Compound; Space group; Case; observed; Theory; Remark; Result
AgIn2; P-3m1; -; AgIn2 (I4/mcm): volume = 22.17 Å³/atom (diffraction); MACE-MPA-0 (machine-learned potential); -; V/N 23.5 A^3/atom
K2MgZnF6; Fm-3m; neutral K vacancy, 30-atom cell; -; revPBE+D3; doubtful; "total spin magnetic moment of the cell 1 μB; highest spin magnetic moment among all atomic sites 0.068 μB"
KZnBi(100) surface; P4/nmm; 4.7 Å thin film; -; HSE06+D3(BJ); -; calculated minimum direct band gap 0.512 eV
YPtBi(110) surface; F-43m; 11.9 Å thin film; -; HSE06 hybrid DFT; doubtful: the step to a band edge, which was taken from another method's bands, may not hold here; IP 3.82 eV
CuInTe2; I-42d; (110) surface, 4.4 Å film; -; GGA-PBEsol; -; EA 3.89 eV
CuSn4AuBi4(100) surface; C2; 6.6 Å thin film; -; GGA-PBE; -; "average nearest-neighbor distance 2.725 angstrom; height difference between the highest and lowest nuclei in the film 6.384 angstrom; minimum nearest-neighbour distance 2.630 angstrom"
MoWCo4; F-43m; -; -; GGA-PBEsol; -; length of lattice vector a 6.528 angstrom
La2Ti2O7 pyrochlore; -; Sn_Ti center, substituted fraction x = 1/8; undoped La2Ti2O7 (P21): optical gap = 4.0 eV; HSE03; -; "calculated largest energy gap near the Fermi level 4.338 eV; calculated occupied-unoccupied gap 4.338 eV"